Calculated properties

[PBE+D3(BJ)] MoTaSe4 (P-6m2), (0001) in-plane biaxial strain of -2.25%, no out-of-plane cell relaxation: density of electronic states g(E) within roughly 0.2 eV on either side of the Fermi level = 0.449 states/eV per atom, energy relative to the unstrained structure = 15.22 meV/atom, average of the two in-plane principal stresses (tension taken as positive) = -5.340 GPa
[DFT-r2SCAN] alpha-Co: volume = 11 Å^3/atom [experiment: volume 11.07 Å³/atom (diffraction)]
[DFT-r2SCAN] Ru3CrSi4 (R3) (remark: doubtful: it includes the strain energy of another functional's geometry): formation energy = -0.5 eV atom⁻¹
[MACE-MPA-0 (machine-learned potential)] NbCr3Li2O8 (R-3m) (remark: not the ground state): elastic stiffness constant C44 = 40.78 GPa, ν_VRH = 0.314, vL (polycrystal) = 6.230 km/s, shear sound speed (polycrystalline) = 3.247 km/s, θD from the mean sound velocity = 485.7 K